Within Stillinger-Weber (force field), Cd2Zn4SeS5 (P1) (+1% uniaxial strain along [001]) is found to have a V/N of 22.1 A^3/atom.
Ba2SrNa intermetallic (F-43m) was studied in DFT-r2SCAN, where its V/N equals 56.2 A^3/atom.
Within DFT-PBEsol, the beryllium cadmium tin phosphide BeCdSn2P4 (I-4) is found to have a V/N of 22.1 A^3/atom.
AsIn4PSb2 (Amm2) was studied in PET-MAD-S 1.6 (machine-learned potential), where its V/N equals 30.8 A^3/atom.
Within DFT-r2SCAN, the molybdenum ruthenium silicide MoRu2Si (P4/mmm) is found to have a V/N of 13.5 A^3/atom.
CaMgSSe (Amm2) (under uniaxial strain of -2.4% in the [010] direction) was studied in MACE-MPA-0 (machine-learned potential), where its V/N equals 24.1 A^3/atom.
Within mBEEF, L12 FePt3 (Pm-3m) (remark: not the ground state) is found to have a V/N of 14.1 A^3/atom. Experimentally, it has a volume of 14.42 Å³/atom (diffraction).
HfGeSe (P4/nmm) was studied in DFT-PBEsol, where its V/N equals 18.3 A^3/atom. As measured, it has a volume of 18.61 Å³/atom (diffraction).
Within DFT-r2SCAN, Cu3SSe3V (R3m) is found to have a V/N of 21.1 A^3/atom.
CaB2Te4 (Cccm) was studied in DFT-r2SCAN, where its V/N equals 27.0 A^3/atom.
Within SevenNet-l3i5 (machine-learned potential), Sr3CaAg8 (Cm) is found to have a V/N of 26.0 A^3/atom.
Within DFT-HSE06, Ti4AuAg (P4/mmm) is found to have a V/N of 17.0 A^3/atom.